Computed values

We ran PBEsol on hexagonal Y2O2S in P-3m1 and found that its elastic constant C33 is 208.7 GPa, its elastic constant C44 is 82.53 GPa, its Poisson's ratio (Hill average) is 0.269, its longitudinal speed of sound in a polycrystal is 6.633 km/s, its transverse speed of sound in a polycrystal is 3.730 km/s and its elastic Debye temperature is 490.2 K.
When Cd3Se2Te in P-3m1, no. 164 is calculated with PBEsol, the elastic constant C33 is 98.52 GPa, the elastic constant C44 is 34.22 GPa, the Poisson's ratio (Hill average) is 0.316, the longitudinal speed of sound in a polycrystal is 3.769 km/s, the transverse speed of sound in a polycrystal is 1.954 km/s and the elastic Debye temperature is 226.1 K.
We ran PBEsol on YPd2Si2 in I4/mmm, no. 139 and found that its elastic constant C33 is 235.4 GPa, its elastic constant C44 is 72.26 GPa, its Poisson's ratio (Hill average) is 0.322, its longitudinal speed of sound in a polycrystal is 5.582 km/s, its transverse speed of sound in a polycrystal is 2.857 km/s and its elastic Debye temperature is 373.3 K.
When ordered Hf0.5Zr1.5AlC in P3m1, no. 156 is calculated with PBEsol, the elastic constant C33 is 243.4 GPa, the elastic constant C44 is 97.39 GPa, the Poisson's ratio (Hill average) is 0.202, the longitudinal speed of sound in a polycrystal is 6.404 km/s, the transverse speed of sound in a polycrystal is 3.914 km/s and the elastic Debye temperature is 502.1 K.
When low cristobalite (SiO2) (pressure: 1.5 GPa) is calculated with PBEsol, the elastic constant C33 is 45.73 GPa, the elastic constant C44 is 68.03 GPa, the Poisson's ratio (Hill average) is -0.124, the longitudinal speed of sound in a polycrystal is 5.288 km/s, the transverse speed of sound in a polycrystal is 3.940 km/s and the elastic Debye temperature is 530.0 K. In the lab, SiO2 (P41212) at ambient pressure shows a C33 of 42.4 GPa (single crystal, Brillouin scattering). In the lab, SiO2 (P43212) at ambient pressure shows a C44 of 67.2 GPa (Brillouin scattering). In the lab, SiO2 (amorphous) at ambient pressure shows a transverse speed of sound of 3.76 km/s. In the lab, SiO2 (cristobalite, P41212) at ambient pressure shows a Debye temperature of 475 K (low-temperature limit). In the lab, SiO2 (quartz, P3121) at ambient pressure shows a longitudinal speed of sound of 5900 m/s. In the lab, SiO2 (α-cristobalite, P41212) shows a Poisson's ratio of -0.166 (298 K, isotropic aggregate average from single-crystal elastic constants).
When ordered In0.5Ga0.5N in P3m1, no. 156 (+2.4% (0001) biaxial strain) is calculated with PBEsol, the elastic constant C33 is 265.6 GPa, the elastic constant C44 is 63.14 GPa, the energy relative to the unstrained cell is 12.87 meV/atom, the mean in-plane stress, positive in tension is 6.630 GPa, the Poisson's ratio (Hill average) is 0.280 and the longitudinal speed of sound in a polycrystal is 5.955 km/s.
When MoSi3C4 in P3m1, no. 156 is calculated with PBEsol, the elastic constant C33 is 511.8 GPa, the elastic constant C44 is 108.4 GPa, the Poisson's ratio (Hill average) is 0.238, the longitudinal speed of sound in a polycrystal is 9.767 km/s, the transverse speed of sound in a polycrystal is 5.723 km/s and the elastic Debye temperature is 852.1 K.
When HfRuPdSi2 in I-4m2 is calculated with PBEsol, the elastic constant C33 is 353.2 GPa, the elastic constant C44 is 74.22 GPa, the Drude plasma energy (mean over directions) is 4.922 eV, the Drude plasma energy (in the basal plane) is 4.217 eV, the Drude plasma energy (along c) is 6.092 eV and the resistivity times mean free path, ρλ (mean over directions) is 12.68 10⁻¹⁶ Ω m².